{"formula": "hawleyite (CdS)", "case": "-1.5% uniaxial deformation along [001]", "xc": "DFT-PBEsol", "volume [Å³ per atom]": 24.7, "experiment": "unstrained CdS (F-43m): volume 24.81 Å³/atom (diffraction)"}